First-principles data

crystal; symmetry; theory; volume per atom [Å3/atom]; expt.
GeSi₅; #119; PET-OMat-S (machine-learned potential); 20.9; -
PdPtSbBi; #156; MACE-MPA-0 (machine-learned potential); 22.4; -
AgCu₃O₂; #166; GGA-PBE; 14.7; -
Y₂TaNbO₈; #2; MACE-MPA-0 (machine-learned potential); 13.5; -
copper metavanadate; #2; GGA-PBEsol; 12.7; -
In₃Ga₂N₅; #8; PET-OMAD-S (machine-learned potential); 13.7; -
magnesium sulfate; #63; r²SCAN; 11.4; volume 11.03 Å³/atom (300 K, diffraction)
orpiment (arsenic trisulfide); -; r2SCAN+D3(BJ); 23.5; volume 23.38 Å³/atom (diffraction)
InGa₄P₅; #44; GGA-PBE; 21.9; -
In₅GaAl₂N₈; #6; LDA; 13.3; -
Sc₃In₅BAl₃N₁₂; #157; GGA-PBEsol; 12.8; -
Al5P2As3; I-4m2; GGA-PBEsol; 21.9; -